Computed values

Formula, Space group, Functional, Calculated largest energy gap near the Fermi level [eV], Calculated E_LUMO − E_HOMO [eV], expt.
CuInTe₂, "I4̄2d, #122", r2SCAN meta-GGA, 0.432, 0.432, band gap = 1.0 eV
Sn₂Ge₅Si, "Pmm2, #25", HSE06 hybrid DFT, 0.211, 0.211, -